Compound	Space group	Case	Functional	Theoretical energy gap [eV]	experimental value
CdS	Cmmm, orthorhombic	-	G0W0 with spin-orbit coupling	1.12	CdS (P63mc): band gap 2.4 eV (bulk)
Sr-åkermanite (Sr2MgSi2O7)	P-42_1m, tetragonal	-	hybrid DFT (HSE06)	6.32	optical gap 7.0 eV (roughly, between 10 K and room temperature, from the excitation spectra of Eu²⁺)
ThAl4C4	I4/m, tetragonal	-	r²SCANh	0.61	-
Li4UO5	I4/m	-	hybrid DFT (HSE06)	4.03	-
MoTc2Ge	Fm-3m, cubic	-	DFT (r2SCAN)	0.00	-
K40Cu8PtO16Se7	I4/mmm, tetragonal	-	HSEsol	2.70	-
Ba3Si6O9N4	P3, trigonal	-	DFT (r2SCAN)	5.12	-
MoZn4In7Sn4P15Cl	P1, triclinic	-	r²SCANh	1.27	-
Sc3Mn18Sn19	P6/mmm, hexagonal	-	DFT (r2SCAN)	0.00	-
CuMg4V3O12	I-42d, tetragonal	-	an optimally tuned hybrid with spin-orbit coupling	3.84	-
ordered Sc2Se2.5S0.5	F222, orthorhombic	-	hybrid DFT (HSE06)	1.39	-
Ca5Sn2As6	Pbam	-	hybrid DFT (HSE06)	0.53	-
La2LuGa4AlO12	I41/acd	start: r²SCAN	GW (G0W0@r²SCAN)	5.86	-
Ag4Zn7Al4SnTe16	P-4, tetragonal	-	HSEsol	0.55	-
Ca3Sc9O16	Pm	-	DFT (r2SCAN)	0.00	-
W3TeF16	P1, triclinic	-	DD-RSH-CAM with spin-orbit coupling	2.62	-